Simulation summary

Within RPBE, a (10-10)-oriented hexagonal AlTi2V2N3 surface (P63/mmc) is found to have an E_ad of O using RPBE of -1.616 eV. Within r2SCAN, tetragonal CuGa3P2Se2 (P-4m2) is found to have a shear modulus of 42 GPa and a tensile modulus of 108 GPa. As measured, Ca2Si (Pnma) has a density of 2.17 g/cm³ (PbCl2 type). orthorhombic Ca2Si (Pnma) was studied in r2SCAN, where its ρ equals 2.18 g/cm^3, its signed distance to the hull of all other phases (positive above) equals -43 meV per atom and its E_coh per atom equals 3.49 eV per atom. monoclinic CdAl4Sb4S (Cm) was studied in r2SCAN, where its ρ equals 4.31 g/cm^3, its signed distance to the hull of all other phases (positive above) equals 72 meV per atom and its E_coh per atom equals 3.18 eV per atom. Within r2SCAN+rVV10, monoclinic CuMg2InSe4 (Cm) is found to have a magnetic moment per atom of 0.00 μB/atom. a (101)-oriented tetragonal Hf2Ge surface (I4/mcm) was studied in PBEsol, where its work function equals 3.59 eV. tetragonal NdPdPt2B (P4mm) was studied in r2SCAN, where its E_form equals -0.87 eV per atom. Within the study of doping limits (r2SCAN+rVV10, against HSE06's band edges), CdIn2SnAs4 (I-42m) is found to have an n-type doping limit (E_CBM − E_F) of -0.55 eV and an E_F − E_V at the p-type doping limit of 0.18 eV. tetragonal GdMgTl2 (P4/mmm) was studied in r2SCAN, where its bulk modulus B_0 equals 53 GPa. Within r2SCAN, a neutral Al vacancy in Ca2Al2O5 (Ima2) is found to have a change in total supercell magnetisation on introducing a vacancy of 1 μ_B. a (20-3)-oriented monoclinic Lu7Y8RuO16(O2)8 surface (Cm) was studied in r2SCAN, where its surface energy σ equals 1.04 J m-2. orthorhombic Ga2VO4 (Imma) was studied in r2SCAN+rVV10, where its ρ equals 5.84 g/cm^3, its signed distance to the hull of all other phases (positive above) equals 67 meV per atom and its E_coh per atom equals 5.39 eV per atom. Within G0W0@r2SCAN (with r2SCAN's spin-orbit coupling added), orthorhombic Ca3Sn2O7 (Cmc21) is found to have a computed lowest direct G₀W₀ quasiparticle gap including SOC of 5.12 eV and a lowest direct bandgap relative to the fundamental bandgap (one-shot GW with spin-orbit interaction) of 0.06 eV. tausonite (SrTiO3) was studied in r2SCAN+rVV10 (on a learned potential's structures, which DFT didn't relax again where its forces were small, with any size correction from that potential's own relaxations), where its activation barrier for oxygen vacancy migration in three dimensions equals 0.58 eV. LuInO3 (Ibca) was studied in HSE06, where its computed band-gap energy equals 3.64 eV. MgHf2Pt2 (P4/mbm) was studied in r2SCAN, where its average volume per atom equals 19.1 Å³ per atom. Within r2SCAN, Rb2LiYF6 (Fm-3m) is found to have a bulk modulus B_0 of 44 GPa. Within the study of adsorption in HSE06+D4 (starting from r2SCAN+rVV10's structures), a (20-1)-oriented monoclinic YInTe3 surface (C2/m) (slab: large) is found to have a HSE06-D4 adsorption energy of CO of -0.30 eV. Within r2SCAN, harmonic, orthorhombic Nb2N3 (Pnma) is found to have a softest optical mode frequency at the Γ point (r2SCAN, negative for an unstable mode) of 114 cm⁻¹, a largest vibrational wavenumber at the Brillouin-zone centre (r2SCAN, LO shift omitted) of 770 cm⁻¹, a r2SCAN minimum phonon frequency ω_min over cell-doubling modes (< 0 if imaginary) of -80 cm⁻¹, a largest imaginary phonon frequency (r2SCAN, given as negative, 0 if none) of -80 cm⁻¹ and a highest r2SCAN phonon frequency of 770 cm⁻¹. Cu10Hg3Zn2Sn5S20 (C2) was studied in the study of doping limits (r2SCAN, against HSE06's band edges), where its n-type doping limit (E_CBM − E_F) equals 0.17 eV, its E_F − E_V at the p-type doping limit equals 0.22 eV and its larger of the doping-limit offsets E_C − E_lim(n) and E_lim(p) − E_V equals 0.22 eV. Within r2SCAN, a (110)-oriented orthorhombic Sr4Cu2O7 surface (Cmmm) is found to have an E_vac − E_VBM of 2.79 eV. a (001)-oriented orthorhombic CsAgSe4 surface (P212121) was studied in r2SCAN+rVV10, where its E_vac − E_VBM equals 4.18 eV. monoclinic Ga2Te3 (Cc) was studied in HSE06+D3, where its average volume per atom equals 29.6 Å³ per atom. In the lab, LiSi (I41/a) shows a formation enthalpy of -37 kJ/mol (at 298 K, from hydrogen sorption equilibria). Within r2SCAN, LiSi (I41/a) is found to have an E_form of -0.21 eV per atom.